Calculated properties

Task: estimate the r2SCAN result for Mg2Ir3Zn3 in Amm2 (remark: metallic, and in good metals electrons carry most of the heat).
Answer: electronic thermal conductivity by Wiedemann Franz at 300 K 37 W/(m K), bulk over shear modulus 2.52, longitudinal sound speed 4.57 km/s, transverse sound speed 2.33 km/s, mean sound speed 2.61 km/s, Debye temperature 316 K and minimum lattice thermal conductivity 0.85 W/(m K)

Task: estimate the r2SCAN result for tetragonal HfPdZr2 in P4/mmm, #123 (remark: metallic, and in good metals electrons carry most of the heat).
Answer: electronic thermal conductivity by Wiedemann Franz at 300 K 16 W/(m K), bulk over shear modulus 2.57, longitudinal sound speed 4.41 km/s, transverse sound speed 2.23 km/s, mean sound speed 2.50 km/s, Debye temperature 272 K and minimum lattice thermal conductivity 0.66 W/(m K)

Q: What does r2SCAN+rVV10 give for hexagonal zirconium(III) iodide in P6_3/mcm, #193 (remark: metallic, and in good metals electrons carry most of the heat)?
A: The electronic thermal conductivity by Wiedemann Franz at 300 K (PBEsol + spin-orbit coupling) is 3.5 W/(m K), the bulk over shear modulus is 1.34, the longitudinal sound speed is 2.46 km/s, the transverse sound speed is 1.50 km/s, the mean sound speed is 1.66 km/s, the Debye temperature is 147 K and the minimum lattice thermal conductivity is 0.27 W/(m K).

Q: What does r2SCAN give for FeSi-type AuBe (remark: metallic, and in good metals electrons carry most of the heat)?
A: The electronic thermal conductivity by Wiedemann Franz at 300 K is 30 W/(m K), the bulk over shear modulus is 3.27, the longitudinal sound speed is 4.12 km/s, the transverse sound speed is 1.92 km/s, the mean sound speed is 2.16 km/s, the Debye temperature is 275 K and the minimum lattice thermal conductivity is 0.81 W/(m K).
In experiments on it, the Debye temperature is 295 K (B20 (FeSi type), calorimetric, low-temperature heat capacity).

Task: estimate the r2SCAN result for orthorhombic Ag2Ba2In in Immm, #71 (remark: metallic, and in good metals electrons carry most of the heat).
Answer: electronic thermal conductivity by Wiedemann Franz at 300 K 13 W/(m K), bulk over shear modulus 2.41, longitudinal sound speed 2.84 km/s, transverse sound speed 1.47 km/s, mean sound speed 1.64 km/s, Debye temperature 155 K and minimum lattice thermal conductivity 0.32 W/(m K)

Task: estimate the r2SCAN result for trigonal Al2C2La in P-3m1, #164 (remark: metallic, and in good metals electrons carry most of the heat).
Answer: electronic thermal conductivity by Wiedemann Franz at 300 K 29 W/(m K), bulk over shear modulus 1.22, longitudinal sound speed 7.60 km/s, transverse sound speed 4.76 km/s, mean sound speed 5.24 km/s, Debye temperature 647 K and minimum lattice thermal conductivity 1.6 W/(m K)

Task: estimate the r2SCAN result for La3RhIn3Sn2 in P-62m (remark: metallic, and in good metals electrons carry most of the heat).
Answer: electronic thermal conductivity by Wiedemann Franz at 300 K (PBEsol + spin-orbit coupling) 16 W/(m K), bulk over shear modulus 1.55, longitudinal sound speed 3.95 km/s, transverse sound speed 2.33 km/s, mean sound speed 2.58 km/s, Debye temperature 257 K and minimum lattice thermal conductivity 0.53 W/(m K)

Task: estimate the r2SCAN result for TaPd6Al in P4/mmm (remark: metallic, and in good metals electrons carry most of the heat).
Answer: electronic thermal conductivity by Wiedemann Franz at 300 K (PBEsol) 46 W/(m K), bulk over shear modulus 2.18, longitudinal sound speed 5.25 km/s, transverse sound speed 2.80 km/s, mean sound speed 3.13 km/s, Debye temperature 379 K and minimum lattice thermal conductivity 1.0 W/(m K)